Computed values

LiLaSb2O7 (space group I-4m2), -4.5% biaxial strain in the (001) plane
functional: DFT-LDA
lattice constant a: 3.700 Å
lattice constant c: 20.77 Å
density: 5.856 g/cm³
mean distance to the nearest neighbour: 2.028 Å
shortest distance from La to its first shell of neighbours: 2.585 Å
longest distance from La to its first shell of neighbours: 2.616 Å

Sr2ZrSnO6 (space group Fm-3m)
functional: mBJ
remark: doubtful
hole mass (harmonic mean over directions): 1.473 m_e

orthorhombic GePdPtSi (space group Pmn2<sub>1</sub>), in the unit cell of PdNiGeSi
functional: GGA-PBEsol
density of states within about 0.2 eV of the Fermi level: 0.236 states/eV per atom

L12 ScGa3 (space group Pm-3m)
functional: r²SCAN
density of states within about 0.2 eV of the Fermi level: 0.422 states/eV per atom
mean Fermi velocity: 6.313 10⁵ m/s

Ta3NbC4 (space group Pm-3m)
functional: AM05
remark: doubtful
density of states within about 0.2 eV of the Fermi level: 0.328 states/eV per atom

In2SeS (space group R3m), -1.5% uniaxial strain along [0001]
functional: PBE+D3(BJ)
energy relative to the unstrained cell: 0.646 meV/atom
uniaxial stress, positive in tension: -0.495 GPa

CsInSeTe (space group Fmmm)
functional: RPBE
remark: doubtful: it includes the strain energy of another functional's geometry
formation energy: -0.8 eV/atom

B1 InN, starting from the Pmmn structure
functional: GGA-PBE
theoretical band gap: 0.0 eV
expt.: InN (phase not stated): band gap 0.7 eV (approximate, revised value)

cubic Cs<sub>3</sub>F<sub>6</sub>Mo (space group Fm-3m), at 15 gigapascals
functional: HSE06@PBE
largest spin moment on one atom: 2.412 μB

3C-CSi, -1.5% isotropic strain within the (110) plane
functional: PBEsol0
theoretical band gap: 2.8 eV
expt.: unstrained CSi (β (cubic, 3C), F-43m): band gap 2.3 eV

trigonal Al<sub>2</sub>GaInN<sub>4</sub> (space group P3m1)
functional: PW91
volume: 12 Å³/atom

monoclinic AgAlO<sub>8</sub>Te<sub>2</sub> (space group P2/c)
functional: GGA-PBEsol
density of states within about 0.4 eV of the Fermi level: 0.162 states/eV per atom

ScNbO4 (space group P21/c)
functional: MACE-MPA-0 (machine-learned potential)
volume: 11 Å³/atom

LuNi5 (space group P6/mmm), -1% uniaxial strain along [1-100]
functional: MACE-MPA-0 (machine-learned potential)
energy relative to the unstrained cell: 0.829 meV/atom
uniaxial stress, positive in tension: -2.010 GPa

tetragonal O<sub>3</sub>W (space group P4/nmm), -1% isotropic strain within the (110) plane
functional: SevenNet-l3i5 (machine-learned potential)
volume: 14 Å³/atom
expt.: unstrained O3W (P4/nmm): volume 13.83 Å³/atom (diffraction)

cubic Bi<sub>2</sub>O<sub>3</sub> (space group Fd-3m)
functional: CHGNet 0.3.0+D3(BJ) (machine-learned potential)
lowest optical phonon at the zone centre (negative if imaginary): 57.37 cm⁻¹

triclinic AlAs<sub>2</sub>Ga<sub>3</sub>Sb<sub>2</sub> (space group P1), P1 chemical order, 42% hetero-pairs
functional: PET-OMat-S (machine-learned potential)
energy relative to the Cm order: -19.16 meV/atom

tetragonal Se<sub>2</sub>Zr (space group P4<sub>2</sub>/nmc)
functional: DFT-LDA
energy relative to the Pca21 structure: 147.5 meV/atom

AgTaO3 (space group R-3c), +1.5% uniaxial strain along [0001], other dimensions held
functional: DFT-LDA
mean electron effective mass: 0.43 m_e

orthorhombic GeS<sub>4</sub>Te (space group Cmmm)
functional: GGA-PBEsol
formation energy: 0.1 eV/atom

orthorhombic Pb<sub>2</sub>SSe (space group Amm2)
functional: rev-vdW-DF2
mean electron effective mass: 0.14 m_e

ZrSi2O6 (space group C222)
functional: r²SCAN
volume: 17 Å³/atom

cubic MoRuSi (space group F-43m)
functional: r²SCAN
volume: 16 Å³/atom

ThCr2Si2-type KNi2Se2 (space group I4/mmm), at 3 GPa
functional: GGA-PBE
lattice constant a: 3.909 Å
lattice constant c: 12.59 Å
density: 5.428 g/cm³
mean distance to the nearest neighbour: 2.553 Å
shortest distance from Ni to its first shell of neighbours: 2.365 Å
longest distance from Ni to its first shell of neighbours: 2.365 Å
expt.: KNi2Se2 (I4/mmm) at ambient pressure: a = 3.909, c = 13.412 Å (300 K, diffraction)

trigonal S<sub>4</sub>SnTi (space group P-3m1), at 3 gigapascals
functional: TASK
theoretical smallest direct gap: 0.626 eV

orthorhombic GeO<sub>4</sub>Si (space group Cmmm), +1.5% isotropic strain within the (001) plane
functional: WC
volume: 9 Å³/atom

tetragonal Co<sub>2</sub>Pt<sub>3</sub>Rh (space group P4/mmm)
functional: MACE-MPA-0 (machine-learned potential)
volume: 14 Å³/atom

marshite (CuI), (111)-plane biaxial strain: -2.25%, cell clamped out of plane
functional: GGA-PBEsol
static dielectric constant: 8
expt.: unstrained CuI (F-43m): static permittivity 6.5

ilmenite-type MnGeO3 (space group R-3), -3.6% uniaxial strain along [0001]
functional: GGA-PBEsol
energy relative to the unstrained cell: 8.215 meV/atom
uniaxial stress, positive in tension: -6.864 GPa

HfSiO4 (space group Cmmm)
functional: GW (G₀W₀@PBE)
theoretical band gap: 3.8 eV
expt.: HfSiO4 (amorphous): band gap 6.0 eV

monoclinic GaN<sub>3</sub>Sc<sub>2</sub> (space group C2/m), uniaxial strain ∥ [100]: -3%, transverse dimensions constant
functional: GGA-PBE
remark: doubtful
mean electron effective mass: 0.36 m_e

tetragonal Ca<sub>2</sub>N<sub>2</sub>Zn (space group I4/mmm), -2.4% uniaxial strain parallel to [110]
functional: PET-MAD-S 1.6 (machine-learned potential)
volume: 16 Å³/atom
expt.: unstrained Ca2N2Zn (I4/mmm): volume 16.26 Å³/atom (diffraction)